cubic intermetallic RbBi2 [Fd-3m, no. 227] | revPBE | length of lattice vector a 9.831 Å [expt.: a = 9.601 Å (C15 Cu2Mg type)]
chalcocyanite (CuSO4) | HSE06+D3 | length of lattice vector a 8.364 Å | cell length b 6.660 Å | c lattice constant 4.840 Å [expt.: a = 8.409, b = 6.709, c = 4.833 Å (diffraction, on the paper's own axes)]
Bi7O5F11 [C2] | HSEsol | length of lattice vector a 13.429 Å | cell length b 5.511 Å | c lattice constant 9.089 Å | β angle 95.75 ° [expt.: a = 13.524, b = 5.529, c = 9.189 Å (293 K, powder X-ray diffraction, on the paper's own axes)]
rhombohedral Ni3TeO6 [R3, no. 146] | r2SCAN0 | length of lattice vector a 5.077 Å | c lattice constant 13.715 Å [expt.: a = 5.109, c = 13.767 Å (292 K, X-ray diffraction)]
ZB InP | BLYP | length of lattice vector a 6.073 Å [expt.: a = 5.87 Å (300 K)]
cubic intermetallic CeRh3 [Pm-3m, no. 221] | r2SCAN+D4 | length of lattice vector a 4.018 Å [expt.: a = 4.015 Å (polycrystal, powder X-ray diffraction)]
W5Si3-type Cr5Si3 | vdW-DF3-opt2 | length of lattice vector a 9.031 Å | c lattice constant 4.554 Å [expt.: a = 9.17, c = 4.636 Å (tetragonal, X-ray diffraction)]
cubic BaSnO3 [Pm-3m] | HSE06+D3 | length of lattice vector a 4.088 Å [expt.: a = 4.108 Å (cubic perovskite)]
alpha-SrAl2O4 | GGA-PBE | length of lattice vector a 5.212 Å | cell length b 8.915 Å | c lattice constant 8.545 Å | β angle 93.57 ° [expt.: a = 8.444, b = 8.822, c = 5.16 Å (298 K, powder diffraction, on the paper's own axes)]
kesterite Cu2ZnSnS4 | vdW-DF2 | length of lattice vector a 5.637 Å | c lattice constant 11.256 Å [expt.: a = 5.434, c = 10.868 Å (kesterite, powder, X-ray diffraction)]
hexagonal EuIn2As2 (europium indium arsenide) [P63/mmc, no. 194] | BLYP | length of lattice vector a 4.384 Å | c lattice constant 18.411 Å [expt.: a = 4.207, c = 17.889 Å (hexagonal, single crystal, 90 K)]
A-type Pr2O3 [P-3m1, no. 164] | GGA-PBE | length of lattice vector a 3.897 Å | c lattice constant 6.134 Å [expt.: a = 3.859, c = 6.008 Å (trigonal)]